## orthorhombic Si3Ge2Sn [Imm2, no. 44], ε_[100] = -2.4%, uniaxial
LDA results
V/N: 22 Å3/atom

## cubic indium phosphide [F-43m, no. 216]
PET-OMAD-S (machine-learned potential) results
V/N: 25 Å3/atom
measured: volume 25.03 Å³/atom (diffraction)

## PdNb2S4Se2, atomically thin sheet
PBE results
average nearest-neighbor distance: 2.448 Å
thickness d from the bottommost to the topmost atom: 3.650 Å
a-axis length: 3.310 Å
lattice constant b: 18.61 Å
average distance from the Nb site to its 7 nearest neighbors: 2.574 Å

## 3R-copper aluminum oxide
PBEsol+D3 results
bulk modulus: 182 GPa
measured: bulk modulus 200 GPa (high-pressure X-ray diffraction)

## trigonal GeSc4Te7 [P-3m1, no. 164]
rev-vdW-DF2 results
direction-averaged hole mass m_h (harmonic mean): 0.387 m0

## cubic ordered Si0.5Sn0.5 [F-43m, no. 216], ε_[111] = -1%, uniaxial
PBE results
remark: doubtful: the gap is so narrow that the bands may be inverted
electron band mass: 0.13 m0

## tetragonal ordered Mg0.25Zn0.75O [I-42m, no. 121], (001) in-plane biaxial strain of +0.75%
GLLB-SC results
calculated minimum direct band gap: 3.137 eV
measured: Mg0.25Zn0.75O (alloy, P63mc): band gap 3.83 eV (film, optical absorption)

## ZrMoN2 [P-6m2], +2% biaxial strain in the (0001) plane
PBEsol results
a-axis length: 2.996 Å
unit cell dimension c: 5.758 Å
ρ_calc: 7.981 g/cm^3
average nearest-neighbor distance: 2.210 Å
shortest Zr–X distance (X in the first shell): 2.339 Å
longest center-to-vertex distance in the Zr coordination polyhedron: 2.339 Å

## orthorhombic SnSi2C3 [Imm2, no. 44]
r2SCAN+rVV10 results
density of states within about 0.2 eV of the Fermi energy: 0.255 states/eV per atom

## rhombohedral perovskite potassium niobate
GW (G0W0@LDA) results
calculated band gap E_g: 3.8 eV

## Pt6GeSi2 [P-62m], -2% biaxial strain in the (0001) plane
PBE results
strain along the (0001) plane normal: 3.448 %

## HfZrTi2O8 [C222], +4.5% biaxial strain in the (001) plane, other dimensions held
PW91 results
calculated minimum direct band gap: 2.091 eV

## tetragonal SnSi2GeO8 [P-4m2, no. 115]
PBEsol results
V/N: 21 Å3/atom

## LiSbO2 [R-3m]
PBE+D3(BJ) results
wavenumber of the lowest-lying optical phonon at the Brillouin zone centre (negative if imaginary): -160.4 cm^-1

## ZrCuHg2 [F-43m], +3% biaxial strain in the (001) plane
PET-MAD-S 1.6 (machine-learned potential) results
V/N: 19 Å3/atom
measured: unstrained ZrCuHg2 (F-43m): volume 21.07 Å³/atom (diffraction)

## tetragonal HfZrGe2O8 [P-4m2, no. 115]
PBEsol results
remark: without LO-TO splitting
top zone-centre optical mode: 738 cm^-1

## HfNiPb [F-43m]
PBE results
formation energy from the elements: -0.3 eV per atom

## tetragonal La2YAlO6 [P4/mmm, no. 123]
HSE03 results
calculated minimum direct band gap: 2.986 eV

## rhombohedral Mg2Au3Zn [R-3m, no. 166]
LDA results
remark: doubtful: it includes the strain energy of another functional's geometry
formation energy from the elements: -0.4 eV per atom

## orthorhombic CoCu3 [Cmmm, no. 65], (001) in-plane biaxial strain of -1.5%
MEAM (force field) results
V/N: 12 Å3/atom

## orthorhombic Sb3N5 [Imm2, no. 44]
r²SCAN results
ρ_calc: 6.715 g/cm^3
average nearest-neighbor distance: 2.017 Å
a-axis length: 3.161 Å
lattice constant b: 13.76 Å
unit cell dimension c: 4.951 Å
average first-shell bond length around the Sb site: 2.039 Å

## rhombohedral TaZrCN [R3m, no. 160]
PBE results
remark: doubtful: it includes the strain energy of another functional's geometry
formation energy from the elements: -1.2 eV per atom

## orthorhombic Hg5SSe2Te2 [Imm2, no. 44], in the unit cell of Cd5SSe2Te2
PBE0 results
remark: doubtful: the k-points may have missed a band edge, or a crossing of bands
calculated minimum direct band gap: 0.223 eV

## orthorhombic W2TiVO8 [Immm, no. 71], (001) in-plane biaxial strain of -1.2%
PBE results
remark: not the ground state
density of states within about 0.4 eV of the Fermi energy: 0.386 states/eV per atom
spin polarization P close to the Fermi level: 19.89 %
maximum spin magnetic moment on a single atom: 1.273 μB
mean in-plane stress σ_∥ (positive = tensile): -7.660 GPa

## tetragonal AlSn2VO8 [I-4, no. 82]
HSE06 results
calculated band gap E_g: 2.8 eV

## monoclinic Ge8S2Se5Te [Pm, no. 6], ε_[100] = +1%, uniaxial
LDA results
electron band mass: 0.25 m0

## orthorhombic InGaAl2P4 [Pmm2, no. 25]
LDA results
V/N: 21 Å3/atom

## hexagonal WMoS2Te2 [P-6m2, no. 187], +1% axial strain along [0001] at fixed cross-section
PBE+D3(BJ) results
remark: without LO-TO splitting
top zone-centre optical mode: 431 cm^-1

## NiAs-type titanium arsenide, biaxially strained by +1.6% in the (0001) plane, cell otherwise fixed
PET-MAD-S 1.6 (machine-learned potential) results
remark: without LO-TO splitting
top zone-centre optical mode: 247 cm^-1

## Mo3Nb2VS12, atomically thin sheet, in-plane ε_xx = ε_yy = -3%
PBEsol results
vacuum work function: 6.0 eV

## hexagonal SnS (tin monosulfide) [P6_3/mmc, no. 194]
LDA (VWN) results
remark: doubtful: it includes the strain energy of another functional's geometry
relative energy E_rel (reference: Pnma structure): 111.5 meV per atom

## rhombohedral Zn3InAlO6 [R3m, no. 160], ε_[0001] = +2%, uniaxial
PBEsol results
average lateral strain: -0.606 %